Measurements on Li4GeS4 (Pnma) find a band gap of 4.13 eV (orthorhombic). According to G0W0@r2SCAN, thio-LISICON Li₄GeS₄ (r²SCAN-relaxed geometry) has a theoretical Eg (direct) of 4.63 eV. According to LAK, EuF3 (Pnma) has a Eu spin magnetic moment ms of 5.96 μB. When FeWO4 (P2/c) is measured, the volume is 11.26 Å³/atom (diffraction). At the AM05 level, ferberite (FeWO4) (P2/c) shows a mean atomic volume of 10.8 Å³/atom. In the lab, Na1 Sb1 (P21/c) shows a band gap of 0.8 eV (monoclinic, approximate). At the revPBE level, monoclinic Na1 Sb1 (P2₁/c) shows a theoretical Eg (direct) of 0.58 eV. At the revPBE+D3 level, orthorhombic I1 Sb1 Se1 (Pnma) shows a highest Γ-point phonon frequency including LO-TO splitting of 212 1/cm. Experimentally, Ta4AlC3 (P63/mmc) has a = 3.108, c = 24.057 Å (polycrystal, XRD). At the r2SCAN level, Ta₄AlC₃ MAX phase shows a lattice parameter a of 3.124 Å and a cell length c of 24.175 Å. According to r2SCAN+rVV10, monoclinic Na2 O7 Ti3 (P2₁/m) (remark: the highest of several in any direction) has an ωLO(q → 0) of 963 1/cm. Experimentally, Ge1 Li2 O3 (Cmc21) has a volume of 10.66 Å³/atom (diffraction). According to B3LYP, orthorhombic Ge1 Li2 O3 (Cmc2₁) has a mean atomic volume of 10.8 Å³/atom. At the BEEF-vdW level, monoclinic Cr1 P4 (C2/c) shows a sound velocity, longitudinal of 7.35 km/s, a transverse speed of sound of 4.76 km/s and a Debye temperature θD of 608 K. At the PBEsol level, L21 Ru₂MnGa shows a ΔHf of -0.22 eV atom⁻¹. Experimentally, Bi1 I1 Se1 (Pnma) has a = 8.697, b = 4.221, c = 10.574 Å (293 K, diffraction, on the paper's own axes). At the vdW-DF3-opt2 level, orthorhombic Bi1 I1 Se1 (Pnma) shows a lattice parameter a of 8.711 Å, a length of lattice vector b of 4.224 Å and a cell length c of 10.613 Å. In the lab, KMgF3 (Pm-3m) shows a static permittivity of 5.98. At the PBE level, perovskite KMgF₃ (Pm3̄m) shows an εs of 7.2. Experimentally, Sb2O3 (Fd-3m) has a = 11.16 Å (D6_1 (cubic), diffraction). According to r2SCAN, senarmontite (Sb₂O₃) has a lattice parameter a of 11.303 Å. When Y (P63/mmc) is measured, the volume is 33.01 Å³/atom (diffraction). According to PBE, hcp Y has a mean atomic volume of 32.9 Å³/atom. According to rVV10, Heusler Pd₂TiSn (Fm3̄m) has a ΔHf of -0.54 eV atom⁻¹. Experimentally, ZrO2 (Fm-3m) has a volume of 11.34 Å³/atom (diffraction). According to r2SCANh, cubic ZrO₂ (Fm3̄m) has a mean atomic volume of 10.9 Å³/atom. At the revTPSS level, L12 ZrRh3 (Pm-3m) shows a ΔHf of -0.69 eV atom⁻¹. Experimentally, Bi4 Cs1 Te6 (C2/m) has a band gap of 0.1 eV (powder, 295 K, infrared diffuse reflectance). At the r2SCAN0 level, monoclinic Bi4 Cs1 Te6 (C2/m) (geometry from r2SCAN plus rVV10 nonlocal correlation) shows a theoretical Eg (direct) of 1.39 eV. Experiment gives TaAl3 (I4/mmm) a formation enthalpy of -95.3 kJ/mol (298 K, Knudsen effusion mass spectrometry). According to PBEsol, D022 TaAl₃ has a ΔHf of -0.32 eV atom⁻¹. Experimentally, KBr (Fm-3m) has a refractive index of 1.527 (at 9724 nm, 295.15 K). At the HSE06+D3 level, rock-salt KBr (remark: of the electrons alone, at long wavelengths) shows a refraction index of 1.58 and a refractive index anisotropy (Δn) of 0.000. Experiment gives TiMn2 (P63/mmc) a = 4.825, c = 7.917 Å (C14). At the vdW-DF3-opt2 level, TiMn₂ Laves phase shows a lattice parameter a of 4.691 Å and a cell length c of 7.761 Å. As measured, Hg3 Se4 Tl2 (C2/c) has an optical gap of 1.57 eV (at an unstated temperature). According to G0W0@PBE, monoclinic Hg3 Se4 Tl2 (C2/c) (geometry from r2SCAN plus rVV10 nonlocal correlation) has a theoretical energy gap of 1.71 eV. As measured, Fe1 Ti1 (Pm-3m) has a C44 of 74.9 GPa (B2 (CsCl type), ultrasonic resonance and velocity). At the optB86b-vdW level, cubic Fe1 Ti1 (Pm3̄m) shows an elastic stiffness coefficient c33 of 403 GPa, an elastic stiffness coefficient c44 of 76.8 GPa and an elastic stiffness coefficient c66 of 76.8 GPa. According to r2SCAN, perovskite GdScO₃ has a cohesive energy of 7.11 eV atom⁻¹. As measured, V3Ir (Pm-3n) has a = 4.79 Å (A15). According to r2SCAN-L, A15 V₃Ir has a lattice parameter a of 4.773 Å. At the vdW-DF3-opt2 level, TlGaTe2 (I4/mcm) shows a ΔHf of -0.35 eV atom⁻¹. Experiment gives Al1 O8 Te2 V1 (P21/c) a volume of 13.05 Å³/atom (298 K, diffraction). According to AM05, monoclinic Al1 O8 Te2 V1 (P2₁/c) has a mean atomic volume of 13.3 Å³/atom. According to r2SCAN+D3, KDP-type NH₆AsO₄ has an ion-clamped dielectric constant of 2.49. At the r2SCAN level, AsSeI (P21/c) shows a theoretical Eg (direct) of 1.82 eV. According to r2SCAN+D4, cubic Gd1 In3 (Pm3̄m) has a ΔHf of -0.54 eV atom⁻¹. According to r2SCAN+U, harmonic, TbMnO3 (Pnma) (remark: with Born charges and ε∞ in PBEsol+U) has a highest Γ-point phonon frequency including LO-TO splitting of 668 1/cm. In experiments on BaSO4 (Pnma), the shear modulus is 22.8 GPa (barite, 298 K, Voigt-Reuss-Hill average), the Young's modulus is 57.8 GPa (barite, polycrystal, natural massive barite) and the Poisson's ratio is 0.32 (barite, isotropic polycrystal average). At the SCAN level, barite (BaSO₄) shows an isotropic modulus of rigidity of 24.8 GPa, an aggregate Young's modulus of 65.4 GPa, a polycrystalline Poisson's ratio ν of 0.321, an elastic stiffness coefficient c11 of 102 GPa, an elastic stiffness coefficient c12 of 53.4 GPa and an elastic stiffness coefficient c13 of 36.5 GPa.